DFT results

r2SCAN meta-GGA predicts that AlBAsSb in Pmm2 (+3% uniaxial strain along [001]) has a volume of 21.1 Å³ per atom.
DFT (PBEsol) predicts that tetragonal Co2BaSi2 in I4/mmm, no. 139 has an elastic constant C33 of 80.84 GPa, an elastic constant C44 of 62.32 GPa, a Drude plasma energy (mean over directions) of 3.044 eV, a Drude plasma energy (in the basal plane) of 2.654 eV, a Drude plasma energy (along c) of 3.703 eV and a resistivity times mean free path, ρλ (mean over directions) of 23.82 10⁻¹⁶ Ω m².
HSE06 hybrid DFT gives orthorhombic MgBaSe2 in Cmcm, no. 63 a formation energy of -1.83 eV per atom.
DFT (PBEsol) gives rhombohedral ordered LiCd0.5Zn0.5As in R3m, no. 160 an elastic constant C33 of 114.6 GPa, an elastic constant C44 of 34.57 GPa, a Poisson's ratio (Hill average) of 0.229, a longitudinal speed of sound in a polycrystal of 4.543 km/s, a transverse speed of sound in a polycrystal of 2.693 km/s and an elastic Debye temperature of 335.1 K.
r2SCAN meta-GGA gives PbSiO4 in P2/c a density of 7.915 g/cm³, a mean distance to the nearest neighbour of 1.826 Å, a lattice constant a of 4.653 Å, a lattice constant b of 5.562 Å, a lattice constant c of 4.876 Å and a β of the conventional cell of 95.63 °.
AM05 gives trigonal YSr2S3 in P-3m1, no. 164 a density of states within about 0.2 eV of the Fermi level of 0.234 states/eV per atom.
r2SCAN+D4 gives In2Al4P3As3 in P3m1 a mean electron effective mass of 0.33 electron masses.
DFT (PBEsol) gives tetragonal Ni5PdPtFe in P4/mmm, no. 123 an elastic constant C13 of 189.2 GPa, an elastic constant C33 of 281.4 GPa, an elastic constant C44 of 133.5 GPa, a largest spin moment on one atom of 2.875 μB, a Poisson's ratio (Hill average) of 0.312 and a longitudinal speed of sound in a polycrystal of 5.570 km/s.
HSE06 hybrid DFT predicts that double perovskite NbLa2LiO6 has a calculated band gap of 5.16 eV.
DFT (PBEsol) predicts that rhombohedral PdCu3 in R-3m, no. 166 has a formation energy of 0.00 eV per atom.
LAK predicts that monoclinic ordered In0.5Ga0.5As0.5Sb0.5 in Cc, no. 9 has a calculated smallest direct gap of 0.553 eV.
PET-OMat-S (machine-learned potential) predicts that In2GaNSb2 in P3m1 (+3% biaxial strain in the (11-20) plane, other dimensions held) has an energy relative to the unstrained cell of 14.78 meV/atom and a mean in-plane stress, positive in tension of 2.691 GPa.
HSE06 hybrid DFT predicts that tetragonal RuNbZr in I4mm, no. 107 has a volume of 17.5 Å³ per atom.
LAK gives cubic CuAgYMg in F-43m, no. 216 a density of states within about 0.2 eV of the Fermi level of 0.723 states/eV per atom and a mean Fermi velocity of 5.088 10⁵ m/s.
r2SCAN meta-GGA gives orthorhombic PbSr2O4 in Pbam, no. 55 a density of 6.754 g/cm³, a mean distance to the nearest neighbour of 2.284 Å, a lattice constant a of 6.169 Å, a lattice constant b of 10.13 Å, a lattice constant c of 3.513 Å and a mean distance from the Pb site to its 6 nearest neighbours of 2.237 Å. Measurements on PbSr2O4 (Pbam) find a = 6.155, b = 10.06, c = 3.498 Å (diffraction, on the paper's own axes).
HSE06 hybrid DFT gives A15 AuV3 ((110) in-plane biaxial strain of -1.6%) a calculated band gap of 0.00 eV. In experiments on unstrained AuV3 (A15, Pm-3n), the band gap is 0 eV (a metal, no gap).
PET-MAD-S 1.6 (machine-learned potential) predicts that Fr2CaTe2 in Ibam (remark: without LO-TO splitting) has a highest zone-center phonon frequency of 234 cm⁻¹.
HSE06 hybrid DFT gives MgLu2Ag in Fm-3m a volume of 24.4 Å³ per atom.
vdW-DF3-opt2 gives monoclinic ordered Sn0.25Ge0.5Si0.25O2 in P2/m, no. 10 a calculated smallest direct gap of 1.521 eV.
DFT (PBEsol) gives rhombohedral YLiK2I6 in R3, no. 146 a calculated band gap of 3.25 eV.
DFT (PBEsol) gives PbGe2SSeTe in I4mm a hole mass (harmonic mean over directions) of 0.084 m_e.
DFT (PBEsol) predicts that monoclinic Mg6SSe2Te3 in Pm, no. 6 ((100) in-plane biaxial strain of +2.4%) has an energy relative to the unstrained cell of 6.022 meV/atom and a mean in-plane stress, positive in tension of 1.389 GPa.
r2SCAN+SOC predicts that Ru5Rh3 in Amm2 has a density of states within about 0.2 eV of the Fermi level of 0.979 states/eV per atom.
r2SCAN meta-GGA gives monoclinic Ti2CaO5 in C2, no. 5 a volume of 11.9 Å³ per atom.